Simulation summary

Calculations on NbTaO$_5$ (Cm) (shear strain of +1.5% between the [001] and [010] directions) with MGGAC yield a theoretical smallest direct gap of 3.711 eV. With r²SCAN+D4, we obtain for Al2PAs (R-3m) a theoretical smallest direct gap of 0.875 eV. Calculations on AlGa$_3$Sb$_4$ (Cm) with HSE06@PBE yield a theoretical smallest direct gap of 0.647 eV. Calculations on SrZrO$_3$ (strontium zirconate) (R3c) with DFT-HSE06 yield a theoretical smallest direct gap of 5.435 eV. With DFT-HSE06, we obtain for Al$_2$Ga$_3$As$_4$Sb (Cm) (in the unit cell of Ga$_3$Al$_2$P$_4$Sb) a theoretical smallest direct gap of 1.844 eV. Calculations on CuHSe (Ama2) with DFT-HSE06 yield a theoretical smallest direct gap of 1.633 eV and a median energy of the optical transitions of 5.493 eV. With DD-r²SCANH, we obtain for WS3 (Pbcn) (at 1.5 GPa) a theoretical smallest direct gap of 1.264 eV. With DFT-HSE06, we obtain for tetragonal cadmium phosphide a theoretical smallest direct gap of 0.757 eV. Experimentally, it has a band gap of 0.55 eV (tetragonal, low (cryogenic) temperature). With DFT-PBEsol, we obtain for NbRb$_3$Te$_4$ (I$\bar{4}$3m) a theoretical smallest direct gap of 1.067 eV. Calculations on C$_2$N$_2$S$_2$Se (Pnma) with EV93 yield a theoretical smallest direct gap of 2.542 eV. Calculations on chalcopyrite cadmium silicon arsenide (under an applied pressure of 4 GPa) with DFT-HSE06 yield a theoretical smallest direct gap of 1.690 eV. As measured, CdSiAs2 (I-42d) at ambient pressure has a band gap of 1.55 eV. With GW (G0W0@PBE), we obtain for Zn$_2$CaO$_3$ (P3m1) a theoretical smallest direct gap of 2.420 eV. With evGW@r²SCAN, we obtain for Tl2SrZn2S4 (C2/m) a theoretical smallest direct gap of 3.249 eV. With rVV10, we obtain for CCl$_3$F$_3$Si (C2/m) (under an applied pressure of 1 GPa) a theoretical smallest direct gap of 5.715 eV. With HSEsol, we obtain for CdPb$_4$S$_2$Te$_3$ (Cm) (under an applied pressure of 4 GPa) a theoretical smallest direct gap of 0.960 eV. With DFT-r2SCAN, we obtain for Ba2InNbO6 (Fm-3m) a theoretical smallest direct gap of 4.082 eV. Calculations on Al$_2$Li$_2$SiS$_6$ (Cc) (in the unit cell of Li$_2$Ga$_2$SiS$_6$) with DFT (LDA) yield a theoretical smallest direct gap of 2.786 eV. With DFT-PBEsol, we obtain for Cd3STe2 (Imm2) (-1% biaxial strain in the (001) plane) a theoretical smallest direct gap of 0.485 eV. Calculations on SnSeO$_5$ (C2/c) (under an applied pressure of 6 GPa) with BEEF-vdW yield a theoretical smallest direct gap of 2.181 eV. With DFT-r2SCAN, we obtain for NaInTe (Cmcm) a theoretical smallest direct gap of 0.268 eV. Calculations on Rh$_3$Li$_2$NaTe$_6$ (R$\bar{3}$) with SCAN0 yield a theoretical smallest direct gap of 1.651 eV. Calculations on Ba2Sr2Se3Te (Pmmm) with sX-LDA yield a theoretical smallest direct gap of 2.198 eV. Calculations on CdAg$_2$SiSe$_3$Te (Cm) (under an applied pressure of 1 GPa) with DFT-HSE06 yield a theoretical smallest direct gap of 1.319 eV and a hole mass (harmonic mean over directions) of 0.800 m_e. Calculations on Al$_2$In$_3$Sc$_2$N$_7$ (I4mm) with GW (G0W0@r²SCAN) yield a theoretical smallest direct gap of 1.723 eV.